First-principles data

Calculations on cubic Si in Ia-3 (+1% biaxial strain in the (111) plane) with GFN1-xTB (tight binding) yield a strain energy Es of 1.591 meV atom⁻¹ and a mean in-plane stress σ∥ (positive = tensile) of 1.238 GPa.
With r²SCAN+rVV10, we obtain for orthorhombic TiPSe in Immm an electronic density of states near the Fermi level (within about 0.2 eV) of 0.164 states/eV per atom.
With SevenNet-0+D3(BJ) (machine-learned potential), we obtain for cubic Sr₆GeO₈ in Fm-3m a bulk modulus of 93 GPa.
With r2SCAN, we obtain for Ag2Cu in I4/mmm an electrical resistivity at 300 K of 2.5 uOhm cm.
Calculations on CsRbK2CuAs2 in R3m with MACE-MPA-0 (machine-learned potential) yield a Voigt–Reuss–Hill shear modulus of 6.19 GPa, a Young's modulus (Voigt–Reuss–Hill average) of 16.37 GPa, a C11 of 32.69 GPa, a C12 of 12.59 GPa, a C13 of 7.76 GPa and a C33 of 21.40 GPa.
Calculations on In3Al2NSb4 in R3m with PBEsol (remark: without LO-TO splitting) yield a highest optical phonon frequency at Γ of 680 1/cm.
Calculations on tetragonal ZnCdHf in P4/nmm with vdW-DF-cx yield an electronic density of states near the Fermi level (within about 0.2 eV) of 0.489 states/eV per atom.
With rVV10, we obtain for monoclinic TiZrHfSe₅S in Cm an E_f of -1.27 eV atom⁻¹.
Calculations on tetragonal MgKAs in P4/nmm with LAK yield a calculated band gap Eg of 2.03 eV.
With PET-OMat-S (machine-learned potential), we obtain for orthorhombic Pb₃SnSTeSe₂ in Pmm2 (+2% uniaxial strain along [100]) a lowest Γ-point phonon frequency excluding acoustic modes (imaginary reported as negative) of -41.81 1/cm.
With SOGGA, we obtain for monoclinic Ba₂O₈I₃Br in C2 (remark: doubtful: it includes the strain energy of another functional's geometry) a formation energy referenced to the Ccce phases of BaO₄Br₂ and BaO₄I₂ of 0.848 meV atom⁻¹.
With r2SCAN, we obtain for orthorhombic TlAgSe in Pnma a volume of 24.8 Å3/atom. In experiments on it, the volume is 25.11 Å³/atom (diffraction).
Calculations on orthorhombic Zn₄CdMgSe₂Te₄ in C222 (+3.6% shear strain between [100] and [010]) with HSE06 yield a calculated band gap Eg of 2.01 eV.
With PET-OMat-S (machine-learned potential), we obtain for In2S2Se in Cc a lowest Γ-point phonon frequency excluding acoustic modes (imaginary reported as negative) of 41.18 1/cm.
Calculations on Ca3SeC3 in P-6m2 with B3LYP yield a calculated Eg (direct) of 3.241 eV, a Voigt–Reuss–Hill shear modulus of 29.10 GPa, a Young's modulus (Voigt–Reuss–Hill average) of 75.07 GPa, a C11 of 105.2 GPa, a C12 of 62.80 GPa and a C13 of 16.72 GPa.
Calculations on rhombohedral ZrZnF₆ in R-3 (-1.6% uniaxial strain along [0001]) with r2SCAN yield a total (electronic + ionic) dielectric constant of 6.7.
With r²SCAN+SOC, we obtain for trigonal InSiTe₃ in P-31m (remark: doubtful: it includes the strain energy of another functional's geometry) an E_f of -0.30 eV atom⁻¹.
Calculations on tetragonal Sc₂PSb in P4/mmm with MACE-MPA-0 (machine-learned potential) yield a lowest Γ-point phonon frequency excluding acoustic modes (imaginary reported as negative) of 82.01 1/cm.
With SOGGA, we obtain for monoclinic PbSn₃F₄Br₄ in Cm (remark: doubtful: it includes the strain energy of another functional's geometry) a formation energy referenced to the P21/m phases of SnFBr and PbFBr of -0.054 meV atom⁻¹.
With DD-r²SCANH, we obtain for rhombohedral CaNaSeCl in R3m a calculated band gap Eg of 4.77 eV.
With EAM (force field), we obtain for tetragonal Cu₄Ti₃ in I4/mmm (+1% uniaxial strain along [001], other dimensions held) (remark: doubtful: it relaxed to a cell whose proportions differ from the given one's by over 8%; without LO-TO splitting) a highest optical phonon frequency at Γ of 270 1/cm.
With HSE03, we obtain for monoclinic AlAgMgTe₃ in Cm a calculated band gap Eg of 1.41 eV.
Calculations on rhombohedral Zn₄BeS₃Te₂ in R3m with HSE06 yield a calculated Eg (direct) of 1.393 eV.
With TASK, we obtain for tetragonal Ir₅RuCr₂ in I4/mmm (remark: doubtful) a total magnetic moment per atom of 0.31 μB per atom.
With optB88-vdW, we obtain for trigonal Pt₄HfSe₉Te in P3m1 an electronic density of states near the Fermi level (within about 0.4 eV) of 0.264 states/eV per atom.
Calculations on monoclinic LaBaI₅ in C2/c with PBEsol (remark: without LO-TO splitting) yield a highest optical phonon frequency at Γ of 142 1/cm.
With SevenNet-0+D3(BJ) (machine-learned potential), we obtain for monoclinic NaSbOCl₄ in C2/m an E_f of -1.23 eV atom⁻¹.
With r2SCAN, we obtain for Ca2SSe in R-3m (-0.75% uniaxial strain along [0001]) a unit-cell parameter a of 4.124 Å, a unit-cell edge length c of 20.03 Å, a mass per unit volume of 3.227 g/cm^3, an average nearest-neighbor distance of 2.892 Å, a distance from calcium to the closest atom in its first coordination shell of 2.875 Å and a longest Ca bond length in the first coordination shell of 2.942 Å.
Calculations on MgTa3B8 in P6/mmm with BLYP yield a volume of 9.6 Å3/atom.
With M05, we obtain for cubic SiN₂ in Pa-3 (+2% uniaxial strain along [111], other dimensions held) a calculated Eg (direct) of 7.753 eV.
With HSE06, we obtain for tetragonal AlGaZnTa in I-4m2 (remark: without LO-TO splitting) a highest optical phonon frequency at Γ of 369 1/cm.
With SevenNet-l3i5 (machine-learned potential), we obtain for CuSiAsSe in R3m a C44 of 20.14 GPa, a Hill-averaged Poisson ratio of 0.335, an aggregate compressional wave velocity VP of 4.216 km/s, a transverse elastic wave velocity in the polycrystal of 2.099 km/s and a θD^el of 252.2 K.